formula, space group, case, method, remark, result, experiment
Ba2InBi5, I4mm, "-3.6% uniaxial strain along [110], other dimensions held", DFT (PBEsol), -, mean NN distance 3.368 Å; d_min(Ba–first shell) 3.477 Å; d_max from Ba to its first coordination shell 3.606 Å, -
Al4CO4, Cmc21, "under uniaxial strain of +1.5% in the [001] direction, other dimensions fixed", r2SCAN meta-GGA, -, mean NN distance 1.805 Å; d_min(C–first shell) 1.908 Å; d_max from C to its first coordination shell 1.964 Å, -
Ba2FeIr4Ge3, P-4m2, -, PET-OMat-S (machine-learned potential), -, volume per atom 20 Å³ per atom, -
Fe-Pt-Al compound Fe2PtAl3, P4/mmm, -1% [100] uniaxial strain, r2SCAN+rVV10, -, DOS near EF (about ±0.2 eV) 0.550 states/eV per atom; spin polarisation near the Fermi level -50.42 %; maximum local spin moment 0.322 μ_B, -
CaF2-type Al2Pt, -, +1% [111] uniaxial strain, r2SCAN meta-GGA, -, DOS near EF (about ±0.2 eV) 0.378 states/eV per atom; average electron speed at the Fermi level 10.35 10⁵ m/s; energy relative to the unstrained structure 0.879 meV per atom; tension-positive uniaxial stress 1.490 GPa, -
Cl4Sb4Se3Te, P3m1, -1.6% biaxial strain parallel to (0001), TASK, -, computed min. direct gap 1.996 eV, -
SnBi2ZrO6 (tin bismuth zirconium oxide), R3, +1.5% [0001]/[1-100] shear strain, MACE-MPA-0 (machine-learned potential), -, energy relative to the unstrained structure 0.182 meV per atom; tangential stress 0.233 GPa, -
fct FePt, -, +4.5% [110]/[001] shear strain, PBEsol+DMFT, -, maximum PM-phase persistent d-shell moment 2.661 μ_B; max. instantaneous d moment 2.866 μ_B, -
C5H9NO3S, P1, -, HSE06+D3, -, volume per atom 9 Å³ per atom, "volume 9.70 Å³/atom (298 K, diffraction)"
NaAlCr2O8, C2/m, -, HSE06 hybrid DFT, -, density ρ 2.974 g/cm³; mean NN distance 1.715 Å; a 8.519 Å; cell parameter along the b axis 5.363 Å; c 6.891 Å; interaxial angle β in the conventional cell 90.37 deg, -
foordite (Nb2O6Sn), -, +1.5% biaxial strain parallel to (001), DFT (PBEsol), -, energy relative to the unstrained structure 3.502 meV per atom; half-trace of the in-plane stress tensor (compression negative) 3.082 GPa, -
SrCrO2 (strontium chromium oxide), P4/mmm, keeping the SrCuO2 lattice, DFT-LDA, -, DOS near EF (about ±0.2 eV) 0.888 states/eV per atom; average electron speed at the Fermi level 2.066 10⁵ m/s; spin polarisation near the Fermi level 52.03 %; maximum local spin moment 2.236 μ_B, -
Sc3Rh2Pt, P4/mmm, -1% biaxial strain in the (001) plane, v2-sregTM, "doubtful: the k-mesh, or the interpolation on it, may be too coarse", DOS near EF (about ±0.2 eV) 0.426 states/eV per atom, -
La2Pd4GaAl3, P-4m2, -3.6% uniaxial strain along [001], LDA+SOC, -, tension-positive uniaxial stress -2.256 GPa, -
Ca2N3PSnTi, Pm, -, HSE06 hybrid DFT, -, computed energy band gap 0.8 eV, -
Sn2CrTe2F2, P-4m2, +1.5% biaxial strain in the (001) plane, r2SCAN meta-GGA, not the ground state, a 4.123 Å; c 9.702 Å; density ρ 5.865 g/cm³; mean NN distance 2.611 Å; d_min(Sn–first shell) 2.516 Å; d_max from Sn to its first coordination shell 2.516 Å, -